Computed values

According to DFT (PBE), La1 Mn1 Zn2 in P4/mmm, tetragonal (-2.25% biaxial strain in the (001) plane, other dimensions held) has a theoretical energy gap of 0.00 eV. According to DFT (PBEsol), Co4 Sc1 Si1 in P6̄m2, hexagonal (-1.2% biaxial strain in the (0001) plane) has a theoretical energy gap of 0.00 eV. According to HSE06 hybrid DFT, carbon dioxide in P6₂22, hexagonal (at 6 GPa) has a theoretical energy gap of 8.76 eV. According to WC, Al1 Co1 La2 O6 in P4/mmm, tetragonal has a theoretical energy gap of 0.00 eV. According to HSE06@PBE, CsCl-type RbI in Pm-3m has a theoretical energy gap of 4.21 eV. Measurements on RbI (rocksalt, Fm-3m) find a band gap of 6.1 eV. At the DFT (PBEsol) level, N2 V1 Zr1 in P4/mmm, tetragonal (+0.75% uniaxial strain along [110]) shows a theoretical energy gap of 0.00 eV. At the PBE0@PBE level, wurtzite magnesium monoxide shows a theoretical energy gap of 5.79 eV. In the lab, MgO (rock-salt, Fm-3m) shows a band gap of 7.8 eV (approximate). At the GW (G0W0 from PBEsol) level, Al3 B1 N4 in P4̄3m, cubic (+1.2% biaxial strain in the (001) plane) shows a theoretical energy gap of 4.53 eV.